DFT results

1T-HfSe2 in P-3m1, +1.12% shear strain between [11-20] and [1-100] by HSE06+D3 => computed band gap 1.08 eV; vs experiment: unstrained HfSe2 (1T octahedral layered, P-3m1): band gap = 1.13 eV
dizirconium carbide in P-3m1, #164 by r²SCAN+D3(BJ)-ATM => volume 17.3 Å³ per atom
KPrS₂ in R-3m, #166, biaxial ε∥ = +1.6%, (0001) plane by GGA-PBEsol => volume 27.2 Å³ per atom; vs experiment: unstrained KPrS2 (R-3m): volume = 27.77 Å³/atom (302 K, diffraction)
As₂Ni₂Zr in I4/mmm, #139, at the lattice parameters of ZrNi₂P₂ by MS-PBEl => reflectance at 589 nm 55.56 %, refractive index at 589 nm 2.983, extinction coefficient at 589 nm 3.315, refractive index at 193 nm 2.203, extinction coefficient at 193 nm 2.288
HfSe₆TaZr in Cm, #8, at the lattice parameters of HfZrTaS₆ by HSE06+D3(BJ) => density of states within about 0.2 eV of the Fermi level 0.222 states/eV per atom
K3MnCl5 in I4/mcm by HSE => formation energy -1.92 eV per atom
CdK₂SiTe₄ in I-42m, #121, I-42m atomic arrangement with 33% mixed pairs by GGA-PBEsol => formation energy -0.52 eV per atom
AlB2-type VB2 in P6/mmm by DFT-LDA => elastic constant C13 144.8 GPa, elastic constant C33 537.6 GPa, elastic constant C44 256.1 GPa, Poisson's ratio (Hill average) 0.169, longitudinal speed of sound in a polycrystal 11.20 km/s, transverse speed of sound in a polycrystal 7.064 km/s
Al₃La₃RhSn₂ in P-62m, #189 by PET-MAD-S 1.6 (machine-learned potential) => volume 24.8 Å³ per atom
B₆Ta₅Zr in C2/m, #12, biaxial ε∥ = +1%, (001) plane by r²SCAN => longest distance from Ta to its first shell of neighbours 2.340 Å, strain normal to the (001) plane -0.617 %
Mg₅MnS₆ in C2/m, #12 by r²SCAN (remark: doubtful) => electron effective mass 0.79 electron masses
Cu₄NbTi₄W₃ in P-1, #2, under 2.5 GPa pressure by HSE => computed band gap 0.00 eV
FrKLuAgCl6 in F-43m by RS-DDH => computed band gap 6.25 eV
In₃S₆Sc in R-3, #148, biaxial ε∥ = -1%, (10-10) plane by PET-OMat-S (machine-learned potential) => volume 22.3 Å³ per atom
Ga2TeS in P3m1, P3m1 order with 17% unlike pairs by HSE06+D3 => computed band gap 0.77 eV
GaN₃SiZn in Cc, #9 by MS2 => computed band gap 2.92 eV
PbTaW₂ in Ama2, #40 by SevenNet-0 (machine-learned potential) (remark: doubtful: it relaxed to a cell whose proportions differ from the given one's by over 8%) => formation energy 0.47 eV per atom
lead metastannate in C2/m, #12 by TM (remark: doubtful: the k-points may have missed a band edge, or a crossing of bands) => computed band gap 2.04 eV; vs experiment: PbSnO3 (Fd-3m): band gap = 2.8 eV (powder, UV-vis diffuse reflectance)
BaGa₂InZn in I-4m2, #119 by TPSS => density of states within about 0.2 eV of the Fermi level 0.323 states/eV per atom
Co3Pt2PdNi2 in Pmmm by DFT-LDA => magnetic moment 1.02 μB per atom
ScTa5 in Cmmm, at 1 GPa by optPBE-vdW => volume 18.9 Å³ per atom
PrVO3 in Pm-3m by r²SCAN => density of states within about 0.2 eV of the Fermi level 1.685 states/eV per atom, spin polarisation near the Fermi level 100 %, largest spin moment on one atom 2.124 μB; vs experiment: PrVO3 (P21/c): ordered moment = 1.62 μB (single crystal, for Pr, 10 K, single-crystal neutron diffraction)
Al₆LaMn in P4/mmm, #123 by HSE => density of states within about 0.2 eV of the Fermi level 0.260 states/eV per atom, spin polarisation near the Fermi level -34.29 %, largest spin moment on one atom 3.597 μB
Cd₃Hf₅ in P4/mmm, #123 by PET-OMat-S (machine-learned potential) => lowest optical phonon at the zone centre (negative if imaginary) 38.23 cm⁻¹